crystal & space group & system & method & remark & result & experiment \\
\hline
monoclinic Sn$_2$PbSi$_5$ & Cm & - & DFT-HSE06 & - & volume 25.6 Å³ per atom & - \\
Na4Li2PSb & Amm2 & - & HSE12s & - & calculated smallest direct gap 1.373 eV; hole conductivity effective mass (directional harmonic mean) 0.641 m₀ & - \\
CaSiGeO5 & C2/c & - & rigid-ion Morse (force field) & - & volume 11.1 Å³ per atom & - \\
tetragonal Y$_2$SiSe & P4/mmm & - & DFT-PBEsol & - & electronic DOS in a window of about ±0.2 eV centered on the Fermi energy 0.216 states/eV per atom; average Fermi velocity 5.555 10⁵ m/s; G$_{VRH}$ 46.40 GPa; Hill Young's modulus E$_H$ 116.5 GPa; elastic tensor component C$_{11}$ 129.0 GPa; elastic tensor component C$_{12}$ 84.39 GPa & - \\
rhombohedral MgTl$_2$Se$_4$ & R$\bar{3}$m & - & rVV10 & - & lowest ω$_{opt}$(Γ) (< 0 if imaginary) 19.41 cm-1 & - \\
monoclinic tungsten oxytribromide & C2/m & -1% uniaxial strain parallel to [100] & rVV10 & - & lowest ω$_{opt}$(Γ) (< 0 if imaginary) 35.43 cm-1 & - \\
tetragonal Ti$_2$HfNbRu$_4$ & P4/mmm & - & DFT-PBEsol & - & ΔE$_f$ -0.60 eV/atom & - \\
monoclinic RbAgTl$_2$BrCl$_3$ & Pm & - & LAK & doubtful: it includes the strain energy of another functional's geometry & ΔE$_f$ -1.40 eV/atom & - \\
orthorhombic TiMo$_3$ & Cmcm & constrained to the TiV$_3$ lattice & DFT-HSE06 & - & calculated bandgap 0.00 eV & - \\
tetragonal Zr$_4$CdGa & I422 & +1% uniaxial strain parallel to [110] & DFT-PBEsol & without LO-TO splitting & maximum zone-center phonon frequency (no LO-TO splitting) 266 cm-1 & - \\
trigonal Zr$_3$AlCN & P$\bar{3}$m1 & - & DFT-PBEsol & - & lowest ω$_{opt}$(Γ) (< 0 if imaginary) 57.74 cm-1; phonon contribution to the basal-plane electrical resistivity at 300 K 52.09 μΩ·cm; 300 K lattice-scattering resistivity along c 231.8 μΩ·cm; λ$_{ep}$ 0.737; electron MFP at 300 K 4.992 nm & - \\
monoclinic ZrTaSi$_2$O$_7$ & C2 & - & DFT-r2SCAN & doubtful: a missing or small moment may come from starting with too little spin, or none & electronic DOS in a window of about ±0.4 eV centered on the Fermi energy 0.251 states/eV per atom & - \\
SrMgBr2 & R-3m & - & r2SCAN+D3(BJ) & - & conduction-band effective mass 0.28 m₀ & - \\
orthorhombic ordered ZrSn$_{0.5}$Ge$_{0.5}$O$_4$ & Cmmm & - & DFT-PBEsol & - & compression modulus 207 GPa & - \\
tetragonal RbMgTlF$_4$ & I4mm & - & DFT-r2SCAN & - & lowest ω$_{opt}$(Γ) (< 0 if imaginary) 52.60 cm-1; orientationally averaged electronic relative permittivity ε$_r$,∞ 2.624; n$_{avg}$ (long-wavelength limit, mean over directions) 1.620; extraordinary minus ordinary refractive index -0.055 & - \\
BaBeGeO4 & Cm & - & DFT-PBEsol & - & ΔE$_f$ -2.47 eV/atom & - \\
rhombohedral Ba$_3$Lu$_4$O$_9$ & R3 & - & DFT-r2SCAN & - & ΔE$_f$ -3.49 eV/atom & - \\
Cd4BeTe5 & R3m & +2% uniaxial strain along [0001] & DFT-PBEsol & - & volume 31.9 Å³ per atom & - \\
tetragonal YPt$_2$Si$_2$ & I4/mmm & - & DFT-PBEsol & - & lowest ω$_{opt}$(Γ) (< 0 if imaginary) 58.93 cm-1 & - \\
monoclinic ordered WTiTe$_{2.5}$Se$_{1.5}$ & Pm & - & SevenNet-l3i5 (machine-learned potential) & doubtful: it includes the strain energy of another functional's geometry & ΔE$_f$ -0.54 eV/atom & - \\
antifluorite potassium telluride & - & +4.5% uniaxial strain parallel to [001] & r2SCAN-L & - & volume 45.7 Å³ per atom & unstrained K2Te (Fm-3m): volume = 45.15 Å³/atom (diffraction) \\
ZrNiCuZn & F-43m & - & DFT-PBEsol & - & elastic tensor component C$_{44}$ 39.12 GPa; intraband plasma frequency ω$_p$ (isotropic average) 4.334 eV; direction-averaged ρλ 9.936 10⁻¹⁶ Ω m²; ν$_{VRH}$ 0.396; aggregate compressional wave velocity V$_P$ 4.864 km s⁻¹; speed of sound (shear waves, polycrystal) 2.019 km s⁻¹ & - \\
hexagonal TaTiN$_2$ & P$\bar{6}$2m & - & MS2 & - & electronic DOS in a window of about ±0.4 eV centered on the Fermi energy 0.595 states/eV per atom & - \\
ZrNiB4 & Cmmm & - & DFT-r2SCAN & - & ΔE$_f$ -0.61 eV/atom & - \\
tetragonal ordered Zn$_{0.4}$Cd$_{0.6}$Te & I$\bar{4}$m2 & - & PET-OMat-S (machine-learned potential) & - & G$_{VRH}$ 15.94 GPa; Hill Young's modulus E$_H$ 41.83 GPa; elastic tensor component C$_{11}$ 61.34 GPa; elastic tensor component C$_{12}$ 18.13 GPa; elastic tensor component C$_{13}$ 30.99 GPa; elastic tensor component C$_{33}$ 51.35 GPa & - \\
orthorhombic Sn$_4$N & Cmmm & - & DFT-PBEsol & - & ΔE$_f$ 0.27 eV/atom & - \\
orthorhombic Ga$_3$AlP$_3$N & Pmm2 & - & PET-OMat-S (machine-learned potential) & - & ΔE$_f$ -0.44 eV/atom & - \\
Nb3Cu2 & I4/mmm & - & DFT-PBEsol & - & electronic DOS in a window of about ±0.2 eV centered on the Fermi energy 0.615 states/eV per atom; G$_{VRH}$ 62.68 GPa; Hill Young's modulus E$_H$ 168.2 GPa; elastic tensor component C$_{11}$ 245.1 GPa; elastic tensor component C$_{12}$ 154.6 GPa; elastic tensor component C$_{13}$ 124.8 GPa & - \\
monoclinic ZnAsS$_3$ & C2/m & ε$_{biax}$ = +1% in the (001) plane & DD-r2SCANH & - & calculated smallest direct gap 3.143 eV & - \\
monoclinic Cd$_2$PbHgSTe$_3$ & Pm & - & DFT-r2SCAN & - & conduction-band effective mass 0.11 m₀ & - \\
trigonal silver hexafluorotitanate & P$\bar{3}$1m & - & DFT-HSE06 & - & lowest ω$_{opt}$(Γ) (< 0 if imaginary) 18.23 cm-1 & - \\
tetragonal WPtCu & P4/nmm & ε$_{biax}$ = +2% in the (110) plane & MACE-MPA-0 (machine-learned potential) & - & lowest ω$_{opt}$(Γ) (< 0 if imaginary) 39.90 cm-1 & - \\